Calculated properties

[DFT (r2SCAN)] spinel ZnCr2S4 (Fd-3m): polycrystalline Poisson's ratio ν = 0.289, elastic modulus C11 = 144 GPa, elastic modulus C12 = 71.6 GPa, elastic modulus C13 = 71.6 GPa, elastic modulus C33 = 144 GPa
[DFT (r2SCAN)] H-phase Ti2CS: polycrystalline Poisson's ratio ν = 0.203, elastic modulus C13 = 105 GPa, elastic modulus C33 = 381 GPa, elastic modulus C44 = 163 GPa [experiment: Poisson's ratio 0.16 (ultrasonic pulse-echo sound velocities)]